DFT results

We ran HSE06+D3 on Ag2CdGeTe4 (I-4) and found that its volume is 30.6 Å³/atom.
We ran r²SCAN on baddeleyite-type niobium oxynitride and found that its volume is 10.7 Å³/atom. Measurements on it find a volume of 10.65 Å³/atom (diffraction).
We ran r²SCAN on intermetallic Mn4FeGa (C2/m) and found that its volume is 13.3 Å³/atom.
When ordered Ta2Te0.5Se0.5 (P4mm) is calculated with r2SCAN+D4, the volume is 20.4 Å³/atom.
We ran HSE06+D3 on SnHgAg2Te2Se2 (P1) and found that its volume is 29.4 Å³/atom.
When antiperovskite Mn3NiN (Pm-3m) is calculated with r²SCAN, the volume is 11.7 Å³/atom. In experiments on Mn3NiN (Pm-3m), the volume is 11.74 Å³/atom (diffraction).
We ran r2SCAN+rVV10 on the indium bismuth arsenide In4BiAs3 (P-43m) and found that its volume is 30.4 Å³/atom.
We ran r²SCAN on CsC4O3N2H4Br (P2_1/c) and found that its volume is 14.6 Å³/atom. In the lab, it shows a volume of 14.39 Å³/atom (293 K, diffraction).
When Y4As3Se (I4/mmm) is calculated with r²SCAN, the volume is 24.4 Å³/atom.
We ran r²SCAN on the titanium osmium germanide TiOsGe (Ima2) and found that its volume is 15.0 Å³/atom.
When the hafnium antimonide HfSb (P2_13) is calculated with r2SCAN+rVV10, the volume is 21.8 Å³/atom.
When Al7Ga8HgAg16Te32 (I-4) is calculated with r2SCAN+rVV10, the volume is 30.4 Å³/atom.